DFT results

Within DFT-PBEsol, In_Si (site 2 of 3) in ordered Ge0.25Si0.75 (No. 25) (under +1% of biaxial strain in the (100) plane ({110} on the underlying cubic axes), 1 in 24) (remark: doubtful) is found to have a substitutional energy of 1.06 eV.

Within DFT-r2SCAN, CuAuSn (No. 139) is found to have an electronic density of states near the Fermi level (within about 0.4 eV) of 0.275 states/eV per atom.

Te_Cl in a sheet of scandium chloride (1 in 24) was studied in r2SCAN+D3(BJ) (remark: doubtful), where its E_vac − E_CBM equals 5.62 eV.

The (110) surface of zinc-blende CdSe (F-43m) (4.3 Å film) was studied in PBE+D4, where its surface energy γ equals 0.38 J/m2.

The (010) surface of Sn2PbSi (P21/m) (4.4 Å film) was studied in PET-MAD-S 1.6 (machine-learned potential), where its surface energy γ equals 0.49 J/m2.

Sc2AlN3 (No. 164) was studied in PET-MAD-S 1.6 (machine-learned potential), where its volume per atom equals 10.3 A^3/atom.

Within DFT-PBEsol, a (100)-oriented ordered In0.4Ga0.6As surface (No. 119) (4.1 Å film) is found to have an E_vac − E_CBM of 3.92 eV.

Cu2NF (No. 115) was studied in DFT-PBE, where its electronic density of states near the Fermi level (within about 0.4 eV) equals 0.376 states/eV per atom.

Within DFT-PBE, Ge_Bi in BiRuO3 (No. 161) (1 in 6) is found to have an electronic density of states near the Fermi level (within about 0.4 eV) of 0.652 states/eV per atom.

Co substituting for Cr in CuCrS2 (R3m) (under +3% of biaxial strain in the (0001) plane, 25% Co) was studied in DFT-r2SCAN, where its total magnetic moment per cell equals 9 μ_B and its largest local spin magnetic moment μ_spin equals 2.782 μ_B.

Within DFT-HSE06, ordered Sn0.25Ge0.125Si0.625 (No. 38) is found to have a calculated maximum bandgap in the neighbourhood of the Fermi energy of 0.612 eV and a calculated energy of the lowest unoccupied state relative to the highest occupied state of 0.612 eV.

Within rev-vdW-DF2, a free-standing 2D crystal of brucite-type H2NiO2 (1 layer) is found to have an E_vac − E_VBM of 2.56 eV.

In2SeS (R3m) was studied in PBE+D3 (remark: doubtful: it includes the strain energy of another functional's geometry), where its enthalpy of formation equals -0.58 eV per atom.

CeHfO4 (No. 123) was studied in DFT-PBEsol (remark: doubtful: the cell and its end members may not have kept one structure), where its mixing energy relative to CeO2 and HfO2 in the Fm-3m structure equals 59.20 meV per atom.

The (11-20) surface of TiNbC2 (R-3m) (7.7 Å film) was studied in PET-OMAD-S (machine-learned potential), where its surface energy γ equals 3.65 J/m2.

Within DFT-PBEsol, FePd (P63/mmc) is found to have a magnetization M of 1.60 μ_B/atom. Experimentally, Fe0.5Pd0.5 (alloy, Fm-3m) has a saturation moment per atom of 1.586 μB.